Computed values

When HfSeTe in P3m1, trigonal (under uniaxial strain of +1.2% in the [11-20] direction) is calculated with r2SCAN+D3(BJ), the unit-cell edge length a is 3.860 Å, the lattice constant c is 19.50 Å, the crystal density is 7.569 g/cm³, the average distance from each atom to its closest neighbor is 2.760 Å, the distance from tellurium to the closest atom in its first coordination shell is 2.857 Å and the maximum distance from Te to its first-shell neighbors is 2.887 Å. We ran DFT-r2SCAN on Rb2BiSbO4 in C2, monoclinic and found that its unit-cell edge length a is 8.073 Å, its b is 8.708 Å, its lattice constant c is 5.793 Å, its crystal density is 5.550 g/cm³, its average distance from each atom to its closest neighbor is 2.226 Å and its angle β between the conventional lattice vectors a and c is 123.8 degrees. When zircon-type LaVO4 (under uniaxial strain of +2% in the [001] direction) is calculated with DFT-PBEsol, the unit-cell edge length a is 7.380 Å, the lattice constant c is 6.623 Å, the crystal density is 4.674 g/cm³, the average distance from each atom to its closest neighbor is 1.838 Å, the distance from vanadium to the closest atom in its first coordination shell is 1.718 Å and the maximum distance from V to its first-shell neighbors is 1.718 Å. Measurements on unstrained LaVO4 (I41/amd) find a = 7.458, c = 6.542 Å (X-ray diffraction). We ran DFT-HSE06 on Ni4SnSiO8 in F-43m, cubic (at a pressure of 4 GPa) and found that its unit-cell edge length a is 8.253 Å, its crystal density is 6.022 g/cm³, its average distance from each atom to its closest neighbor is 1.853 Å, its distance from nickel to the closest atom in its first coordination shell is 1.996 Å, its maximum distance from Ni to its first-shell neighbors is 2.128 Å and its volumetric change is -1.957 %. We ran DFT-r2SCAN on BaPdInSn2 in I4mm, tetragonal and found that its unit-cell edge length a is 4.901 Å, its lattice constant c is 11.35 Å, its crystal density is 7.261 g/cm³ and its average distance from each atom to its closest neighbor is 2.875 Å. We ran DFT-r2SCAN on Ga2S2Te in I4_1md, tetragonal (under biaxial strain of -0.75% in the (110) plane) and found that its unit-cell edge length a is 7.130 Å, its lattice constant c is 10.15 Å, its crystal density is 4.262 g/cm³, its average distance from each atom to its closest neighbor is 2.346 Å, its distance from tellurium to the closest atom in its first coordination shell is 2.561 Å and its maximum distance from Te to its first-shell neighbors is 2.561 Å. When Ni3In2Ge in P6/mmm, hexagonal (under biaxial strain of -0.8% in the (11-20) plane) is calculated with DFT-PBEsol, the unit-cell edge length a is 4.945 Å, the lattice constant c is 4.412 Å, the crystal density is 8.436 g/cm³, the average distance from each atom to its closest neighbor is 2.525 Å, the distance from indium to the closest atom in its first coordination shell is 2.630 Å and the maximum distance from In to its first-shell neighbors is 2.868 Å. We ran DFT-r2SCAN on Sc3IrGa2AlGe2 in Amm2, orthorhombic and found that its unit-cell edge length a is 4.063 Å, its b is 11.59 Å, its lattice constant c is 6.634 Å, its crystal density is 6.792 g/cm³ and its average distance from each atom to its closest neighbor is 2.633 Å. We ran DFT-HSE06 on Fr5CuO2Te in P4/mmm, tetragonal (under biaxial strain of -3% in the (110) plane) and found that its unit-cell edge length a is 6.115 Å, its lattice constant c is 9.428 Å, its crystal density is 6.316 g/cm³, its average distance from each atom to its closest neighbor is 2.733 Å, its distance from copper to the closest atom in its first coordination shell is 1.789 Å and its maximum distance from Cu to its first-shell neighbors is 1.789 Å. We ran DFT-r2SCAN on Cd4Zn3S5Te2 in R3m, rhombohedral (under biaxial strain of +1% in the (0001) plane) and found that its unit-cell edge length a is 4.160 Å, its lattice constant c is 71.81 Å, its crystal density is 4.911 g/cm³, its average distance from each atom to its closest neighbor is 2.488 Å, its distance from cadmium to the closest atom in its first coordination shell is 2.511 Å and its maximum distance from Cd to its first-shell neighbors is 2.807 Å. We ran DFT-r2SCAN on Sc3Bi2 in R-3m, rhombohedral and found that its unit-cell edge length a is 6.593 Å, its lattice constant c is 21.64 Å, its crystal density is 6.761 g/cm³ and its average distance from each atom to its closest neighbor is 2.972 Å. We ran DFT-HSE06 on AgHg2BS4 in Pmn2_1, orthorhombic and found that its unit-cell edge length a is 7.849 Å, its b is 6.611 Å, its lattice constant c is 6.432 Å, its crystal density is 6.449 g/cm³, its average distance from each atom to its closest neighbor is 2.162 Å and its mean S NN distance is 1.934 Å. We ran DFT-r2SCAN on BeHF in I2_12_12_1, orthorhombic (under biaxial strain of -3% in the (100) plane) (remark: doubtful: two programs disagree under PBEsol) and found that its unit-cell edge length a is 4.066 Å and its relative change in the (100) interplanar spacing is 0.177 %. When Ga3BP4 in R3m, rhombohedral (at a pressure of 10 GPa) is calculated with DFT-PBEsol, the unit-cell edge length a is 3.574 Å, the lattice constant c is 35.64 Å, the crystal density is 4.346 g/cm³, the average distance from each atom to its closest neighbor is 2.146 Å, the distance from gallium to the closest atom in its first coordination shell is 2.238 Å and the maximum distance from Ga to its first-shell neighbors is 2.280 Å. We ran DFT-r2SCAN on Zn2AlBiO6 in R3, rhombohedral and found that its unit-cell edge length a is 5.187 Å, its lattice constant c is 13.94 Å, its crystal density is 7.096 g/cm³, its average distance from each atom to its closest neighbor is 1.960 Å and its distance from zinc to the closest atom in its first coordination shell is 2.003 Å. We ran DFT-r2SCAN on PdCu2 in C2/m, monoclinic (at a pressure of 8 GPa) and found that its unit-cell edge length a is 7.915 Å, its b is 3.736 Å, its lattice constant c is 5.120 Å, its crystal density is 10.62 g/cm³, its average distance from each atom to its closest neighbor is 2.523 Å and its distance from palladium to the closest atom in its first coordination shell is 2.516 Å. When VFeSb in F-43m is calculated with DFT-PBEsol, the unit-cell edge length a is 5.722 Å, the crystal density is 8.102 g/cm³ and the average distance from each atom to its closest neighbor is 2.478 Å. Experimentally, it has a = 5.83 Å (half-Heusler). We ran DFT-r2SCAN on V7Ge in Pm-3 and found that its unit-cell edge length a is 4.740 Å, its crystal density is 6.691 g/cm³ and its average distance from each atom to its closest neighbor is 2.398 Å. We ran r2SCAN+rVV10 on SnTiS2Se2 in P3m1 and found that its unit-cell edge length a is 3.626 Å, its lattice constant c is 24.20 Å, its crystal density is 4.684 g/cm³, its average distance from each atom to its closest neighbor is 2.545 Å, its distance from sulfur to the closest atom in its first coordination shell is 2.443 Å and its maximum distance from S to its first-shell neighbors is 2.566 Å. When Ir2SbAsSe2 in P21 is calculated with DFT-r2SCAN, the unit-cell edge length a is 6.106 Å, the b is 6.106 Å, the lattice constant c is 6.114 Å, the crystal density is 10.77 g/cm³, the average distance from each atom to its closest neighbor is 2.507 Å and the angle β between the conventional lattice vectors a and c is 91.23 degrees. We ran DFT-r2SCAN on NbIrCo4 in F-43m, cubic and found that its unit-cell edge length a is 6.674 Å, its crystal density is 11.64 g/cm³ and its average distance from each atom to its closest neighbor is 2.491 Å. We ran DFT-r2SCAN on tetragonal AgGaS2 and found that its unit-cell edge length a is 5.749 Å, its lattice constant c is 10.40 Å, its crystal density is 4.670 g/cm³ and its average distance from each atom to its closest neighbor is 2.353 Å. In the lab, AgGaS2 (I-42d) shows a = 5.755, c = 10.28 Å (chalcopyrite, 298 K) and a density of 4.72 g/cm³ (chalcopyrite, X-ray). We ran DFT-r2SCAN on NiAu2CuSn2 in Immm, orthorhombic (under uniaxial strain of +1.5% in the [001] direction) and found that its unit-cell edge length a is 3.922 Å, its b is 4.184 Å, its lattice constant c is 12.92 Å, its crystal density is 11.80 g/cm³, its average distance from each atom to its closest neighbor is 2.686 Å and its distance from nickel to the closest atom in its first coordination shell is 2.730 Å. When TiMo2CN2 in Cm is calculated with DFT-PBEsol, the unit-cell edge length a is 7.433 Å, the b is 2.857 Å, the lattice constant c is 5.677 Å, the crystal density is 7.900 g/cm³, the average distance from each atom to its closest neighbor is 2.137 Å and the angle β between the conventional lattice vectors a and c is 102.6 degrees. We ran DFT-r2SCAN on MgCu2SnTe3Se in Cm, monoclinic and found that its unit-cell edge length a is 8.658 Å, its b is 8.665 Å, its lattice constant c is 7.427 Å, its crystal density is 5.348 g/cm³, its average distance from each atom to its closest neighbor is 2.535 Å and its angle β between the conventional lattice vectors a and c is 125.3 degrees. We ran DFT-r2SCAN on GaAl3AsSb3 in R3m, rhombohedral (under uniaxial strain of -1.5% in the [1-100] direction) and found that its unit-cell edge length a is 4.232 Å, its lattice constant c is 41.99 Å, its crystal density is 4.476 g/cm³, its average distance from each atom to its closest neighbor is 2.575 Å, its distance from gallium to the closest atom in its first coordination shell is 2.617 Å and its maximum distance from Ga to its first-shell neighbors is 2.645 Å. We ran r2SCAN+D3(BJ) on ZrTiTe4 in P2/m, monoclinic (under uniaxial strain of -2% in the [001] direction) and found that its unit-cell edge length a is 6.634 Å, its b is 3.904 Å, its lattice constant c is 6.603 Å, its crystal density is 6.308 g/cm³, its average distance from each atom to its closest neighbor is 2.798 Å and its distance from zirconium to the closest atom in its first coordination shell is 2.853 Å. Measurements on ZrTiTe4 (P2/m) find c = 6.55 Å (X-ray diffraction, on the paper's own axes). When fergusonite LaNbO4 in C2/c is calculated with DFT-PBEsol, the unit-cell edge length a is 7.243 Å, the b is 11.42 Å, the lattice constant c is 5.153 Å, the crystal density is 6.033 g/cm³, the average distance from each atom to its closest neighbor is 1.974 Å and the angle β between the conventional lattice vectors a and c is 130.2 degrees. In the lab, it shows a = 5.558, b = 11.529, c = 5.201 Å (monoclinic fergusonite, 300 K, I2/a setting, powder XRD, on the paper's own axes) and a density of 5.906 g/cm³ (monoclinic, powder, X-ray density, XRD unit cell). We ran DFT-r2SCAN on ScInS2 in R-3m, rhombohedral and found that its unit-cell edge length a is 3.753 Å, its lattice constant c is 22.29 Å, its crystal density is 4.101 g/cm³ and its average distance from each atom to its closest neighbor is 2.735 Å. We ran DFT-r2SCAN on Ca2Ta2O7 in Fd-3m (at 7.5 GPa) and found that its unit-cell edge length a is 10.29 Å, its crystal density is 6.764 g/cm³, its average distance from each atom to its closest neighbor is 2.030 Å, its distance from calcium to the closest atom in its first coordination shell is 2.227 Å, its maximum distance from Ca to its first-shell neighbors is 2.227 Å and its volumetric change is -4.156 %. Experimentally, Ca2Ta2O7 (pyrochlore, Fd-3m) at ambient pressure has a = 10.42 Å. We ran DFT-r2SCAN on Ti2Ni in I4/mmm, tetragonal (under biaxial strain of -1.2% in the (001) plane) and found that its unit-cell edge length a is 2.956 Å, its lattice constant c is 9.839 Å, its crystal density is 5.965 g/cm³, its average distance from each atom to its closest neighbor is 2.599 Å, its distance from titanium to the closest atom in its first coordination shell is 2.599 Å and its maximum distance from Ti to its first-shell neighbors is 3.376 Å. When MgTaRh2 in P4/mmm, tetragonal is calculated with DFT-r2SCAN, the unit-cell edge length a is 3.083 Å, the lattice constant c is 6.566 Å, the crystal density is 10.94 g/cm³ and the average distance from each atom to its closest neighbor is 2.709 Å.